Calculated properties

Compound, Space group, Case, Functional, Remark, Result, observed
FeB, Pnma, "(001) surface, 7.9 Å film", r2SCAN, -, electronic density of states near the Fermi level (within about 0.2 eV) 0.436 states/eV per atom; spin polarization near the Fermi level -40.84 %; largest local spin magnetic moment μ_spin 2.441 Bohr magnetons, -
Pd2InSb, P21/c, "(001) surface, 12.3 Å film", PBEsol, -, E_vac − EF 4.42 eV, -
Hf5Zr2N2, C2/m, -, r2SCAN+SOC, -, calculated band gap 0.00 eV, -
MAX-phase Ta2GaC, -, "La-for-Ta substitution (La_Ta), substituted fraction x = 1/16", r2SCAN, -, electronic density of states near the Fermi level (within about 0.4 eV) 0.355 states/eV per atom, -
In7GaAs7Sb, Cm, "neutral In-on-As antisite (site 5 of 5), 32-atom cell", HSE06, -, calculated gap between the highest occupied and lowest unoccupied levels 0.000 eV, -
CoNiAl6, R3m, "(11-20)-oriented surface, thickness t = 5.5 Å", r2SCAN+rVV10, -, magnetic moment per atom 0.27 μ_B/atom, -
MgSc2Ni, P4/mmm, "(110)-oriented surface, thickness t = 6.8 Å", r2SCAN+rVV10, -, E_vac − EF 3.47 eV, -
BaNb7O9, P4/mmm, -, LDA, -, electronic density of states near the Fermi level (within about 0.4 eV) 0.286 states/eV per atom, -
M'-type yttrium tantalate, -, "Sr-for-Y substitution (Sr_Y), substituted fraction x = 1/4", r2SCAN, -, substitution energy E_sub 4.88 eV, -
CrTa2NbC4, R3m, -, r2SCAN+rVV10, -, electronic density of states near the Fermi level (within about 0.4 eV) 0.307 states/eV per atom; spin polarization near the Fermi level 0.30 %; largest local spin magnetic moment μ_spin 2.234 Bohr magnetons, -
WV2IrO8, Imm2, "neutral O vacancy (Vac_O) (site 2 of 4), 36 atoms per supercell", r2SCAN, -, electronic density of states near the Fermi level (within about 0.4 eV) 0.242 states/eV per atom; spin polarization near the Fermi level 83.51 %; total magnetic moment per cell 8.998 Bohr magnetons; largest local spin magnetic moment μ_spin 1.451 Bohr magnetons, -
CsSnSb, C2/m, "(010)-oriented surface, thickness t = 8.9 Å", HISS, -, calculated band gap 0.78 eV, -
zinc selenide, R3m, "neutral Se vacancy (V_Se) (site 2 of 4), 32 atoms per supercell", HSE06, -, calculated widest gap in the density of states around EF 2.145 eV; calculated gap between the highest occupied and lowest unoccupied levels 2.145 eV, undoped ZnSe (F-43m): band gap = 2.8 eV (bulk)
Tl2HSBr, -, "(100) film, about 12 Å thick (on the ordered crystal's own axes)", HSEsol, -, E_vac − E_VBM 5.31 eV, -
MnNi2Ga3, P4/mmm, "(101) surface, 10.5 Å film", r2SCAN, -, electronic density of states near the Fermi level (within about 0.2 eV) 0.491 states/eV per atom; spin polarization near the Fermi level 10.77 %; largest local spin magnetic moment μ_spin 3.930 Bohr magnetons, -
BaUTe4, C2/m, "(100) surface, 12.3 Å film", PBEsol, "doubtful: the k-mesh, or the interpolation on it, may be too coarse", largest local spin magnetic moment μ_spin 2.261 Bohr magnetons, -
CaSc2In3, P4/mmm, "La substituting for Ca, 1 in 4", r2SCAN, -, electronic density of states near the Fermi level (within about 0.4 eV) 0.623 states/eV per atom, -
V2Mo5, C2/m, -, MACE-MPA-0 (machine-learned potential), -, enthalpy of formation -0.11 eV atom⁻¹, -
Sr4PSbICl, P2/m, -, PET-MAD-S 1.6 (machine-learned potential), -, enthalpy of formation -1.75 eV atom⁻¹, -
cesium uranate, I4/mmm, "(100)-oriented surface, thickness t = 8.7 Å", r2SCAN, -, conduction band minimum below the vacuum level 2.05 eV, -
Ni6Ag2CoCu3Sn4, Cm, -, PBEsol, -, average distance between Cu and its 12 nearest neighbours 2.678 Å; average distance between Co and its 12 nearest neighbours 2.685 Å, -
wurtzite zinc telluride, P63mc, -, CAM-B3LYP, -, calculated widest gap in the density of states around EF 4.744 eV; calculated gap between the highest occupied and lowest unoccupied levels 4.744 eV, "ZnTe (P63mc): band gap = 2.3 eV (nanostructure, micro-photoluminescence of single nanowires at room temperature)"
TaMoN2, P-3m1, -, mBEEF, -, electronic density of states near the Fermi level (within about 0.2 eV) 0.395 states/eV per atom; average electron speed at the Fermi level 6.205 10⁵ m/s, -
LiZrRhPb, F-43m, "(110)-oriented surface, thickness t = 13.7 Å", PET-OMat-S (machine-learned potential), -, surface energy γ 1.23 J m⁻², -
BaInVF6, P3m1, "neutral He interstitial, 27-atom cell", r2SCAN, -, largest atomic shift in the host crystal 0.199 Å, -
Y2Cu3Zn4Al, P-4m2, "neutral Al interstitial, 40-atom cell, from the pure elements", SOGGA, doubtful: it includes the strain energy of another functional's geometry, formation energy 0.40 eV, -
ordered PbSnS1.5Se0.5, R-3m, "(10-10)-oriented surface, thickness t = 3.6 Å", r2SCAN, -, E_vac − E_VBM 4.55 eV, -
Sc3Co2Zn, P4/mmm, "(110)-oriented surface, thickness t = 8.7 Å", PBEsol, -, E_vac − EF 3.77 eV, -
Fe3Ni20B6, Fm-3m, "neutral B vacancy, 29-atom cell, from the pure elements", r2SCAN, -, formation energy 1.83 eV, -
LaSc2Ga4, Immm, -, WC, -, electronic density of states near the Fermi level (within about 0.2 eV) 0.630 states/eV per atom, -
Sr2InSbO6, C2/m, "N-for-O substitution (N_O) (3-fold site), substituted fraction x = 1/18", r2SCAN+D4, doubtful: it includes the strain energy of another functional's geometry, substitution energy E_sub 5.13 eV, -
TiVMoCo, F-43m, "(110)-oriented surface, thickness t = 10.5 Å", LDA, doubtful: it includes the strain energy of another functional's geometry, surface energy γ 2.87 J m⁻², -